r²SCAN run on vacancy-ordered double perovskite Rb2SeBr6 in Fm-3m finished: νH = 0.272, aggregate compressional wave velocity VP = 2.461 km s⁻¹, shear sound speed (polycrystalline) = 1.378 km s⁻¹, elastic Debye temperature θD = 141.9 K
PBEsol run on AlGaS2Te in Pmm2, +1.5% shear strain between [100] and [001] (remark: doubtful) finished: hole effective mass (harmonic mean over directions) = 1.699 m_e
LDA run on TaNb2WS8 in Imm2 (remark: doubtful: it includes the strain energy of another functional's geometry) finished: E_f = -1.24 eV/atom
TASK run on MgCd2SSe2 in Cm finished: hole effective mass (harmonic mean over directions) = 0.541 m_e
HSE06 run on MgZnPb in P6_3/mmc finished: atomic volume = 22.6 Å³ per atom
r²SCAN run on CaIrO3-type magnesium metagermanate, +0.5% biaxial strain in the (001) plane finished: atomic volume = 9.2 Å³ per atom; vs measured: unstrained MgGeO3 (C2/c): volume = 10.88 Å³/atom (293 K, diffraction)
LDA run on TiCo2PtAl2 in Amm2 finished: density of states N(E) averaged over approximately EF ± 0.2 eV = 0.807 states/eV per atom, spin polarization near EF = -11.84 %, largest single-site spin moment (m_max) = 0.318 μB
PBEsol run on CoPS (cobalt phosphosulfide) in P2_1/c (remark: doubtful: the gap is so narrow that the bands may be inverted) finished: hole effective mass (harmonic mean over directions) = 0.336 m_e
r2SCAN+D3(BJ) run on Cd2Al2Se3Te2 in P-3m1 finished: hole effective mass (harmonic mean over directions) = 0.690 m_e
r2SCAN+rVV10 run on alpha-SnSe in Pnma, +2.25% shear strain between [100] and [001] finished: calculated Eg^dir = 1.141 eV; vs measured: unstrained SnSe (Pnma): smallest direct gap = 1.3 eV
PET-MAD-S 1.6 (machine-learned potential) run on Ba2In5Al3 in P-4m2, at 1 GPa finished: atomic volume = 26.9 Å³ per atom
rVV10 run on Ti2SiAsTe2 in P-4m2 finished: lowest zone-centre optic mode frequency (negative when imaginary) = 65.24 cm-1
LDA run on ScAl3N4 in R3m, -2.25% biaxial strain in the (11-20) plane finished: hole effective mass (harmonic mean over directions) = 1.089 m_e
MS0 run on Si (silicon) in Ia-3, +1.2% uniaxial strain along [001] finished: atomic volume = 18.4 Å³ per atom; vs measured: unstrained Si (Ia-3): volume = 18.26 Å³/atom (diffraction)
LDA+U run on FeBi2O6 in Pnnm, at 20 GPa finished: density of states N(E) averaged over approximately EF ± 0.4 eV = 0.287 states/eV per atom, spin polarization near EF = 13.89 %, largest single-site spin moment (m_max) = 3.624 μB
r2SCAN+rVV10 run on Mo3NbSe8 in P-6m2 (remark: doubtful: it includes the strain energy of another functional's geometry) finished: E_f = -0.80 eV/atom